intermetallic TaMo (P4/nmm), 2 + 2 superlattice by r²SCAN → V/N 16.7 Å³ per atom
LiZnP (F-43m), -0.75% uniaxial strain along [111] by GGA-PBEsol → V/N 15.2 Å³ per atom; vs lab value: unstrained LiZnP (F-43m): volume 16.08 Å³/atom (diffraction)
scandium yttrium nitride (ScYN2) (R3m) by r²SCAN+rVV10 → V/N 16.3 Å³ per atom
indium aluminum phosphide (InAl2P3) (P3m1) by PET-OMat-S (machine-learned potential) → V/N 22.6 Å³ per atom
CaZn2Sb2 (P-3m1), -0.5% biaxial strain in the (0001) plane by GGA-PBEsol → V/N 24.6 Å³ per atom; vs lab value: unstrained CaZn2Sb2 (P-3m1): volume 25.50 Å³/atom (diffraction)
silver subfluoride (Ag2F) (P-3m1), -1% uniaxial strain along [1-100] by r²SCAN → V/N 14.8 Å³ per atom; vs lab value: unstrained Ag2F (P-3m1): volume 14.56 Å³/atom (diffraction)
B2NP (Amm2) by r²SCAN+rVV10 → V/N 10.6 Å³ per atom
intermetallic Li3In2 (R-3m) by RPBE → V/N 19.9 Å³ per atom; vs lab value: volume 19.18 Å³/atom (diffraction)
C2SiTi (R3m), -1% biaxial strain in the (0001) plane by GGA-PBEsol → V/N 11.5 Å³ per atom
δ-TiH2 (Fm-3m), -3% biaxial strain in the (001) plane by MACE-MPA-0 (machine-learned potential) → V/N 6.9 Å³ per atom; vs lab value: unstrained TiH2 (Fm-3m): volume 7.25 Å³/atom (diffraction)
AlBP2 (P-4m2), at 20 GPa by GGA-PBEsol → V/N 13.8 Å³ per atom
defect chalcopyrite CdGa2S4 (I-4), at 3 GPa by LDA → V/N 20.0 Å³ per atom; vs lab value: CdGa2S4 (I-4) at ambient pressure: volume 22.37 Å³/atom (diffraction)
SnSi3 (R3m) by PET-OMAD-S (machine-learned potential) → V/N 23.3 Å³ per atom
C15 HfW2 (Fd-3m), +0.5% uniaxial strain along [111] by GGA-PBE → V/N 18.5 Å³ per atom; vs lab value: unstrained HfW2 (Fd-3m): volume 18.23 Å³/atom (diffraction)
hafnium molybdenum nitride (HfMo3N4) (P-6m2) by PET-MAD-S 1.6 (machine-learned potential) → V/N 10.3 Å³ per atom
Si by GFN1-xTB (tight binding) → V/N 22.0 Å³ per atom; vs lab value: volume 20.02 Å³/atom (diffraction)
cristobalite-type AsBO4 by PBE+D3(BJ) → V/N 11.6 Å³ per atom; vs lab value: volume 11.26 Å³/atom (diffraction)
rocksalt CdO, at 6 GPa by GGA-PBE → V/N 12.9 Å³ per atom; vs lab value: CdO (Fm-3m) at ambient pressure: volume 12.94 Å³/atom (diffraction)
Ca3PCl3 (Pm-3m), -3% biaxial strain in the (001) plane by LDA → V/N 23.4 Å³ per atom; vs lab value: unstrained Ca3PCl3 (Pm-3m): volume 26.22 Å³/atom (diffraction)
InAlN2 (P3m1) by LDA → V/N 12.5 Å³ per atom
GaAlN2 (R-3m), +1.6% uniaxial strain along [0001] by PET-MAD-S 1.6 (machine-learned potential) → V/N 8.9 Å³ per atom
alpha-Ti (P63/mmc) by r²SCAN → V/N 17.3 Å³ per atom; vs lab value: volume 17.64 Å³/atom (diffraction)
intermetallic AgAl3 (P-6m2) by EAM (force field) → V/N 16.8 Å³ per atom
c-BN, -3% uniaxial strain along [110] by PET-OMat-S (machine-learned potential) → V/N 5.8 Å³ per atom; vs lab value: unstrained BN (F-43m): volume 5.91 Å³/atom (diffraction)